Calculations on the (100) Tl₂ZnSnSe₄ surface in I4̄2m (4.0 Å film) with DFT (r2SCAN) yield an electron affinity of 4.4 eV.
Calculations on the (100) zirconium titanate surface in P4̄2₁m (4.7 Å film) with LDA+U yield an electron affinity of 4.2 eV.
Calculations on the (010) Ga₃Al₂As₃Sb₂ surface in Cm (4.1 Å film) with hybrid DFT (HSE06) yield an electron affinity of 3.5 eV.
With DFT (r2SCAN), we obtain for the (010) cesium trifluorostannate surface in Pnma (4.5 Å film) an electron affinity of 0.9 eV.
With WC, we obtain for the (110) surface of B2NP in Pmc21 (12.5 Å film) an electron affinity of 4.2 eV.
Calculations on the (112̄0) YScCSe surface in R3m (3.6 Å film) with HISS yield an electron affinity of 2.2 eV.
Calculations on an isolated sheet of Hf₃TiS₄Se₄ in Cm (2 layers) with DFT (LDA) yield an electron affinity of 5.7 eV.
Calculations on an isolated sheet of GeSeTe in P2₁/m (1 layer) with rVV10 yield an electron affinity of 4.5 eV.
With r2SCAN+D3(BJ)-ATM, we obtain for the (100) LuCuO₃ surface in Pnma (9.1 Å film) an electron affinity of 5.8 eV.
Calculations on the (010) Bi₂InS₄Cl surface in C2/m (5.8 Å film) with hybrid DFT (HSE06) yield an electron affinity of 3.9 eV.
With AM05, we obtain for the (101̄0) MgPb₃S₂Se₂ surface in R3̄m (3.6 Å film) an electron affinity of 4.0 eV.
Calculations on the (010) surface of KMnF4 in P21/c (7.7 Å film) with DFT (PBEsol) yield an electron affinity of 3.8 eV.
Calculations on the (100) surface of NaCoF3 in Pnma (11.2 Å film) with hybrid DFT (HSE06) (remark: not the ground state) yield an electron affinity of 2.2 eV.
Calculations on an isolated sheet of HfSHBr with HSEsol (remark: doubtful) yield an electron affinity of 4.0 eV.
Calculations on the (010) NaLiTe surface in Pnma (11.4 Å film) with DFT (LDA) yield an electron affinity of 2.8 eV.
Calculations on the (001) Sr₂CuP₂O₈ surface in C2/m (6.3 Å film) with DFT (r2SCAN) (remark: not the ground state) yield an electron affinity of 4.5 eV.
With optB88-vdW, we obtain for the (101) cadmium monosulfide surface in P4₂/mnm (10.7 Å film) an electron affinity of 4.5 eV. When CdS (P63mc) is measured, the electron affinity is 4.8 eV (single crystal, photoemission).
With DFT (PBEsol), we obtain for the (010) Ca₃Sc₂HfAs₆ surface in C2/m (11.8 Å film) an electron affinity of 3.8 eV.
With HSE03, we obtain for an isolated sheet of orthorhombic copper metagermanate (2 layers) (remark: not the ground state) an electron affinity of 4.9 eV.
With AM05, we obtain for the (10-10) surface of MgCd2Zn3S6 in P31m (11.7 Å film) an electron affinity of 3.7 eV.
Calculations on an isolated sheet of Hf₃S₃Se₂Te with WC (remark: doubtful) yield an electron affinity of 5.0 eV.
With hybrid DFT (HSE06), we obtain for the (010) HgGa₂Se₂ surface in C2/m (9.3 Å film) an electron affinity of 3.9 eV.
With rVV10, we obtain for an isolated sheet of chromium selenide bromide in Pmmn (1 layer) an electron affinity of 5.7 eV.
Calculations on the (001) In₂GaAlSe₆ surface in C2/c (5.3 Å film) with DFT (PBEsol) yield an electron affinity of 4.2 eV.
With hybrid DFT (HSE06), we obtain for the (100) In₄AlP₃Sb₂ surface in I4̄m2 (8.6 Å film) an electron affinity of 3.7 eV.
With r2SCAN+D4, we obtain for the (110) surface of In2SeS in Pmn21 (3.8 Å film) an electron affinity of 4.2 eV.
Calculations on the (001) KScTi₂O₆ surface in C2/c (8.8 Å film) with r2SCAN+D3(BJ)-ATM yield an electron affinity of 2.4 eV.
With DFT (PBEsol), we obtain for the (010) surface of BeCdHgTe3 in Cm (6.5 Å film) an electron affinity of 3.8 eV.
Calculations on the (010) Cs₂NaVO₄ surface in P2₁/m (12.3 Å film) with hybrid DFT (HSE06) yield an electron affinity of 1.0 eV.
Calculations on the (100) RbLiCl₂ surface in Cmcm (10.2 Å film) with DFT (r2SCAN) yield an electron affinity of 1.1 eV.
With DFT (LDA), we obtain for the (110) Cd₂OSe surface in Cmc2₁ (10.8 Å film) (remark: doubtful: the cells may differ in a second way, such as a distortion that only some of them made, so their differences needn't come from the stated change) an electron affinity of 5.0 eV.
Calculations on the (100) InAl₄P₂As₃ surface in Imm2 (8.0 Å film) with TASK yield an electron affinity of 3.7 eV.